magnesium metagermanate [Cm], sheared by +4.5% between the [010] and [100] axes
functional: r²SCAN
calculated minimum direct energy gap: 0.640 eV
experiment: unstrained MgGeO3 (Pbca): optical gap 5.68 eV (polycrystal, 295 K, diffuse reflectance)